[r²SCAN+rVV10] C18H15N3O (P21): volume per atom = 9.4 Å³/atom
[r²SCAN] Li2ScPaS4 (P2/m): volume per atom = 19.3 Å³/atom
[r²SCAN] Ti4C2PS (P-6m2): volume per atom = 12.5 Å³/atom
[r²SCAN] La3PtCu (P-1): volume per atom = 29.1 Å³/atom
[r²SCAN] TiTaPt2 (Cmmm): volume per atom = 15.8 Å³/atom
[r²SCAN] Cu2SiP2 (I-42d): volume per atom = 15.7 Å³/atom
[r²SCAN] Ni4Fe4PdS8 (F-43m): volume per atom = 16.1 Å³/atom
[r²SCAN] La2RhIr3P4 (P-4m2): volume per atom = 17.1 Å³/atom
[r²SCAN] La4SiO2 (Cmcm): volume per atom = 22.7 Å³/atom
[r²SCAN] Pd2Cu5Si (Pbam): volume per atom = 12.5 Å³/atom
[r²SCAN+U] LiFeSi2O6 pyroxene (P2_1/c): volume per atom = 10.4 Å³/atom; vs observed: volume 10.32 Å³/atom (100 K, diffraction)
[r²SCAN] Mg4In4Ga (I4/mmm): volume per atom = 22.6 Å³/atom
[r²SCAN] ZnPaF6 (Fm-3m): volume per atom = 18.8 Å³/atom
[r²SCAN+rVV10] C10H8B2N4F4 (C2/m): volume per atom = 9.4 Å³/atom; vs observed: volume 10.12 Å³/atom (293 K, diffraction)
[r²SCAN+U] Mn3O2F6 (P-1): volume per atom = 11.3 Å³/atom
[r²SCAN+rVV10] Ac2IrBr (R-3m): volume per atom = 32.9 Å³/atom